Simulation summary

r2SCAN+D3(BJ) predicts that trigonal TaNbAgS₄ (P3m1) has a volume of 19 Å³/atom.
rev-vdW-DF2 predicts that ZrTiS2Se2 (C2/m) has a volume of 22 Å³/atom.
PET-OMat-S (machine-learned potential) predicts that monoclinic Ge₂BiSbTe₆ (Cm) has a volume of 32 Å³/atom.
hybrid DFT (HSE06) predicts that Fr3Cu3Sb2 (R-3m) has a volume of 38 Å³/atom.
PET-OMAD-S (machine-learned potential) predicts that orthorhombic Zn₆S₅Se (C222) has a volume of 20 Å³/atom.
Measurements on CoFe (Pm-3m) find a volume of 11.66 Å³/atom (diffraction). PET-OMat-S (machine-learned potential) gives rhombohedral CoFe (R3̄m) a volume of 11 Å³/atom.
When RbLaSe2 (R-3m) is measured, the volume is 33.60 Å³/atom (153 K, diffraction). PET-OMat-S+D3(BJ) (machine-learned potential) gives rhombohedral RbLaSe₂ (R3̄m) a volume of 33 Å³/atom.
hybrid DFT (HSE06) predicts that tetragonal Rb₂TiBr₄Cl₂ (I4/mmm) has a volume of 32 Å³/atom.
PET-MAD-S 1.6 (machine-learned potential) predicts that rhombohedral Ta₂VN₃ (R32) has a volume of 10 Å³/atom.
hybrid DFT (HSE06) predicts that cubic KNaLiRhH₆ (F4̄3m) has a volume of 11 Å³/atom.
Experiment gives CsAg3Se2 (C2/m) a volume of 26.02 Å³/atom (diffraction). DFT (PBEsol) predicts that monoclinic CsAg₃Se₂ (C2/m) has a volume of 25 Å³/atom.
r2SCAN+D3(BJ)-ATM gives hexagonal MgPd₃Au₃ (P6₃/m) a volume of 16 Å³/atom.
DFT (PBEsol) gives Mg5VRh6 (Cmmm) a volume of 14 Å³/atom.
DFT (r2SCAN) predicts that orthorhombic Ag₂ClF₂ (Fddd) has a volume of 17 Å³/atom.
DFT (r2SCAN) predicts that SnPbSeTe (I-4m2) has a volume of 31 Å³/atom.
DFT (r2SCAN) gives tetragonal K₂YScTe₈ (P422) a volume of 34 Å³/atom.
HSE03 predicts that Sr3LiIn2 (P2/m) has a volume of 35 Å³/atom.
DFT (PBEsol) predicts that orthorhombic LaY₂Mn₄Sn₄ (Immm) has a volume of 21 Å³/atom.
When LaBr2 (P63/mmc) is measured, the volume is 33.71 Å³/atom (diffraction). rev-vdW-DF2 predicts that LaBr2 (R3m) has a volume of 33 Å³/atom.
PBEsol+U gives rhombohedral ZnSnO₃ (R3̄c) a volume of 11 Å³/atom.
DFT (r2SCAN) gives orthorhombic Ce₂Co₃IrB₄C₂ (C222) a volume of 11 Å³/atom.
rVV10 predicts that monoclinic ZrTaSnSe₆ (Cm) has a volume of 26 Å³/atom.
hybrid DFT (HSE06) predicts that hexagonal SrZnGe (P6̄m2) has a volume of 25 Å³/atom.
hybrid DFT (HSE06) predicts that tetragonal RbAgC₂ (P4/mmm) has a volume of 28 Å³/atom.
r2SCAN+SOC predicts that rhombohedral In₃Te (R3̄m) has a volume of 29 Å³/atom.
DFT (PBEsol) gives ErZn2 (Imma) a volume of 19 Å³/atom.
SevenNet-0 (machine-learned potential) gives cubic Y₂CuGa (Fm3̄m) a volume of 22 Å³/atom.
HISS gives ScAl5As5Se (P1) a volume of 19 Å³/atom.
PET-OMat-S (machine-learned potential) predicts that trigonal PdAuNiSn₂ (P3m1) has a volume of 19 Å³/atom.
PET-OMat-S (machine-learned potential) gives monoclinic PdAu₆In₂ (C2/m) a volume of 18 Å³/atom.
MACE-MPA-0 (machine-learned potential) predicts that tetragonal NaAgGa₂Te₄ (I4̄) has a volume of 34 Å³/atom.
PET-OMat-S (machine-learned potential) gives Ca8CuNi3 (Pm) a volume of 29 Å³/atom.